Computed values

Crystal	Space group	Theory	Result	expt.
Sn3TeSe5	No. 157	r2SCAN+rVV10	computed least direct gap 0.93 eV	-
Li3ZnMoO5	No. 2	DFT (r2SCAN)	computed least direct gap 1.21 eV	-
B8 BaO	-	hybrid DFT (HSE06)	computed least direct gap 3.91 eV	BaO (NaCl type, Fm-3m): smallest direct gap = 3.98 eV (single crystal, 2 K, direct gap at X point)
KCO3	No. 2	hybrid DFT (HSE06)	computed least direct gap 6.66 eV	-
Zn4BeO5	No. 82	hybrid DFT (HSE06)	computed least direct gap 3.20 eV	-
NaY3SiS7	No. 173	hybrid DFT (HSE06)	computed least direct gap 3.30 eV	-
SrBi2Al2O7	No. 139	hybrid DFT (HSE06)	computed least direct gap 3.67 eV	-
Ag2WO4	No. 157	hybrid DFT (HSE06)	computed least direct gap 3.58 eV	Ag2WO4 (Fd-3m): band gap = 3.21 eV (powder, diffuse reflectance)
LaAgO2	No. 166	hybrid DFT (HSE06)	computed least direct gap 4.27 eV	-
delafossite CuAlO2	No. 166	hybrid DFT (HSE06)	computed least direct gap 4.00 eV; density 5.11 g/cm³; energy above competing phases -35 meV/atom	density = 5.104 g/cm³ (rhombohedral, X-ray)
ordered KSn0.5Ge0.5Sb	No. 160	hybrid DFT (HSE06)	computed least direct gap 0.65 eV	-
FrBaRhH6	No. 216	hybrid DFT (HSE06)	computed least direct gap 3.92 eV	-
Sc3Ti4Ta3O20	No. 65	hybrid DFT (HSE06)	computed least direct gap 3.95 eV; computed band gap with spin-orbit coupling 3.83 eV	-
Ba2CaTi3O9	No. 25	hybrid DFT (HSE06)	computed least direct gap 4.00 eV	-
RbHIBr	No. 160	hybrid DFT (HSE06)	computed least direct gap 5.16 eV	-
MgF2	No. 162	hybrid DFT (HSE06)	computed least direct gap 9.47 eV	MgF2 (P42/mnm): optical gap = 11.8 eV (single crystal)
laurionite-type Pb(OH)I	-	DFT (r2SCAN)	computed least direct gap 3.32 eV	-
AsTeCl	No. 12	hybrid DFT (HSE06)	computed least direct gap 1.58 eV	-
BaIn2Te4	No. 40	hybrid DFT (HSE06)	computed least direct gap 2.23 eV	-
half-Heusler MgAgAs	-	hybrid DFT (HSE06)	computed least direct gap 0.17 eV	-
Ga2Sb2Te5	No. 160	hybrid DFT (HSE06)	computed least direct gap 0.71 eV	-
LiCuS	P63/mmc	hybrid DFT (HSE06)	computed least direct gap 2.15 eV	-
WOSCl	No. 5	hybrid DFT (HSE06)	computed least direct gap 1.75 eV	-
ZnCN2	No. 131	hybrid DFT (HSE06)	computed least direct gap 4.22 eV	-